First-principles data

Calculations on As12Be8CrP4Si7 in P1 with hybrid DFT (HSE06) yield a theoretical band-gap energy of 1.23 eV.
With hybrid DFT (HSE06), we obtain for Zn35MoO36 in P3m1 a theoretical band-gap energy of 0.00 eV.
Calculations on CeMnO6Sr2 in P2_1/c with hybrid DFT (HSE06) yield a theoretical band-gap energy of 3.80 eV.
With r2SCAN+rVV10, we obtain for KSbZn in P6_3/mmc a theoretical band-gap energy of 1.07 eV.
With hybrid DFT (HSE06), we obtain for Na2Se3Th in C2/m a theoretical band-gap energy of 3.19 eV.
With hybrid DFT (HSE06), we obtain for AlC2V3 in P6_3/mmc a theoretical band-gap energy of 0.00 eV.
With G0W0 with spin-orbit coupling, we obtain for GaLiPo2 in I-42d a theoretical band-gap energy of 0.88 eV.
Calculations on P3Pb2SbZn2 in C2 with r2SCAN+rVV10 yield a theoretical band-gap energy of 0.00 eV.
With hybrid DFT (HSE06), we obtain for zircon-type neodymium vanadate (remark: 4f levels left out) a theoretical band-gap energy of 4.53 eV. In the lab, it shows an optical gap of 3.72 eV (at room temperature, by reflectance and optical absorption, on a single crystal).
With hybrid DFT (HSE06), we obtain for Ge2N3H in Cmc21 a theoretical band-gap energy of 4.56 eV.
Calculations on Ag2K2Se4Sn in P2/c with hybrid DFT (HSE06) yield a theoretical band-gap energy of 1.79 eV. In the lab, Ag2K2Se4Sn (monoclinic) shows a band gap of 1.8 eV (single crystal).
Calculations on BN26Y27 in Fm-3m (without spin polarization) with r2SCANh yield a theoretical band-gap energy of 0.00 eV.